Calculated properties

Mg2YAs2, slab cut parallel to the (11-20) plane, thickness ≈ 11 Å, indices referred to the ordered cell, Al substituted for the outermost Mg
functional: BLYP
calculated E_g: 0.00 eV

Au2InSn, slab cut parallel to the (100) plane, approximately 8 Å in thickness, {11-20}-oriented in the parent hexagonal frame, bismuth in place of the outermost indium
functional: HSE06
calculated E_g: 0.00 eV

RbSbO2(001) (No. 15), 7.0 Å slab
functional: HSE06
calculated E_g: 3.42 eV

ScPdSi (Pnma), (001) surface, 14.9 Å film
functional: HSE06
calculated E_g: 0.00 eV
experiment: bulk ScPdSi (Pnma): band gap = 0 eV (a metal, no gap)